compound & symmetry & case & lab value & theory & remark & result \\
\hline
rhombohedral Ba$_3$As$_2$O$_8$ & R-3m & - & - & an optimally tuned hybrid with spin-orbit coupling & - & computed VBM–CBM gap 7.52 eV \\
triclinic V$_2$Sr$_2$O$_7$ & - & - & - & r2SCAN meta-GGA & - & density 4.04 g cm⁻³; formation energy with respect to competing phases -33 meV atom⁻¹; cohesive energy (E$_{coh}$) 6.02 eV/atom \\
Zn8Te7Se & F-43m & - & - & r2SCAN meta-GGA & - & computed Kane parameter E$_p$ for the transition across the lowest direct bandgap 5.11 eV \\
tetragonal ordered Ag$_2$Te$_{0.5}$S$_{2.5}$ & I4/m & - & - & HSE06 hybrid DFT & - & total magnetic moment per atom 0.00 μ_B/atom \\
PtGeTe & P213 & - & - & HSE06 hybrid DFT & - & n-type Fermi surface complexity factor N$_v$*K* from HSE06 2; m$_e$* (HSE06, lightest direction) 0.96 mₑ; maximum eigenvalue of the electron effective mass tensor at the HSE06 level 0.96 mₑ; HSE06 minimum direct CB1–CB2 splitting near the CBM 0.00 eV; assured electron Fermi-surface complexity factor N$_v$*K* at the HSE06 level 1.9; assured DOS mass m$_d$* for electrons from HSE06 1.49 mₑ \\
rhombohedral SnBi$_2$Te$_4$ & R-3m & - & - & HSE06 hybrid DFT & without spin-orbit coupling & computed VBM–CBM gap 0.83 eV \\
tetragonal InCd$_2$LiTe$_4$ & I-42m & - & - & an optimally tuned hybrid (PBE-based) & - & tuned fraction of short-range exact exchange 34.6 %; spread of the Wannier function used for tuning 3.40 Å² \\
rhombohedral VIn$_3$O$_6$ & R-3 & start: HSE06 & - & DFT (HSE06) & - & E$_g$ (HSE06 starting point for G₀W₀) 1.54 eV \\
orthorhombic LiTiO$_5$As & Pnma & (0 0 1) face & - & r2SCAN meta-GGA & - & specific surface energy 0.64 J/m^2 \\
tetragonal CuLaOS & P4/nmm & - & band gap 3.1 eV & r2SCAN meta-GGA & - & computed VBM–CBM gap 1.93 eV \\
hexagonal GaCo$_3$Fe$_2$ & P-62m & - & - & r2SCAN meta-GGA & - & density 8.58 g cm⁻³; formation energy with respect to competing phases 235 meV atom⁻¹; cohesive energy (E$_{coh}$) 4.41 eV/atom; N(E$_F$) 0.61 per eV per atom \\
monoclinic Ta$_3$NdO$_9$ & P2$_1$/m & (1 0 2) face & - & r2SCAN meta-GGA & - & specific surface energy 1.05 J/m^2 \\
monoclinic SnZn$_3$Cs$_2$P$_4$ & Cm & - & - & r2SCAN+rVV10 & - & formation enthalpy -0.43 eV/atom \\
TlZr$_2$N MAX phase & - & (10-10) face & - & r2SCAN meta-GGA & - & specific surface energy 1.38 J/m^2 \\
Cu2ZrSe3 & C2/m & temperature: 600, carriers: electrons, doping: 19 & - & phonons at Γ and the response to a field (r2SCAN+rVV10) & - & total (electronic + ionic) dielectric constant passed to AMSET 15.8; ħω_po 26 meV \\
pyrite-type MgSe$_2$ & - & temperature: 900, bands: hse06, carriers: holes, doping: 19 & - & phonons at Γ and the response to a field (r2SCAN) & - & total (electronic + ionic) dielectric constant passed to AMSET 10.1; ħω_po 36 meV \\